First-principles data

WSeS (tungsten sulfoselenide) (space group P-3m1), +1.2% uniaxial strain along [1-100] | PBE+D3(BJ) | cell volume per atom: 18.7 Å3/atom
IrNa4O4 (space group I4/m) | GGA-PBEsol | cell volume per atom: 13.1 Å3/atom
CuAu-type BiLi | PW91 | cell volume per atom: 24.1 Å3/atom
ordered Si0.5Ge0.5 (space group Pmma), -1.2% biaxial strain in the (100) plane | GFN1-xTB (tight binding) | cell volume per atom: 22.8 Å3/atom
Mo4SSeTe6 (space group Pm), +0.5% uniaxial strain along [010] | r2SCAN+D3(BJ) | cell volume per atom: 23.8 Å3/atom
Bi2FeLaO6 (space group R3), at 15 GPa | PET-OMat-S (machine-learned potential) | cell volume per atom: 13.4 Å3/atom
SnC (tin carbide) (space group P6_3mc) | PET-OMAD-S (machine-learned potential) | cell volume per atom: 15.9 Å3/atom
Al3Sn (space group I4/mmm) | GGA-PBEsol | cell volume per atom: 19.0 Å3/atom
wurtzite GaN (space group P63mc) | PET-OMAD-S+D3(BJ) (machine-learned potential) | cell volume per atom: 11.2 Å3/atom [measured: volume = 11.52 Å³/atom (diffraction)]
AlInO3 (space group R3c), +4.5% biaxial strain in the (0001) plane | SevenNet-l3i5 (machine-learned potential) | cell volume per atom: 11.2 Å3/atom
Al2GaN3 (space group P3m1), P3m1 order with 17% unlike pairs | LDA | cell volume per atom: 10.5 Å3/atom
chalcopyrite silver indium selenide (space group I-42d), +1% biaxial strain in the (001) plane | GGA-PBEsol | cell volume per atom: 27.4 Å3/atom [measured: unstrained AgInSe2 (I-42d): volume = 27.27 Å³/atom (diffraction)]
TaAl2 (space group P6222) | MACE-MPA-0 (machine-learned potential) | cell volume per atom: 16.6 Å3/atom
BiGe2SbTe5 (space group Cm), -0.8% biaxial strain in the (001) plane | PET-MAD-S 1.6 (machine-learned potential) | cell volume per atom: 32.3 Å3/atom
ordered Ta0.375Nb0.625N (space group P3m1), +1% uniaxial strain along [0001] | PET-OMAD-S (machine-learned potential) | cell volume per atom: 10.7 Å3/atom
α-tin monoxide, +1% biaxial strain in the (001) plane | PBE+D3(BJ) | cell volume per atom: 17.7 Å3/atom [measured: unstrained SnO (P4/nmm): volume = 17.46 Å³/atom (diffraction)]
BaIn4 (space group I4/mmm) | PET-OMat-S (machine-learned potential) | cell volume per atom: 31.4 Å3/atom
Ba2ScNbO6 (space group P4/mmm), +2% uniaxial strain along [110] | GGA-PBEsol | cell volume per atom: 13.9 Å3/atom
wurtzite LiF (space group P63mc) | r2SCAN+D3(BJ) | cell volume per atom: 9.8 Å3/atom [measured: LiF (Fm-3m): volume = 8.17 Å³/atom (diffraction)]
Ge4Si3Ta (space group P-4m2) | PW91 | cell volume per atom: 23.1 Å3/atom
K2NbO6Ta (space group P4/mmm) | PET-OMAD-S (machine-learned potential) | cell volume per atom: 12.7 Å3/atom
CaFeLa2O6 (space group R-3) | PET-OMat-S (machine-learned potential) | cell volume per atom: 13.4 Å3/atom
Se5TaV (space group Pm), at 1 GPa | PET-OMAD-S+D3(BJ) (machine-learned potential) | cell volume per atom: 23.5 Å3/atom
SiO2 (space group C2221), -2% biaxial strain in the (001) plane | r²SCAN | cell volume per atom: 14.4 Å3/atom [measured: unstrained SiO2 (C2221): volume = 15.08 Å³/atom (diffraction)]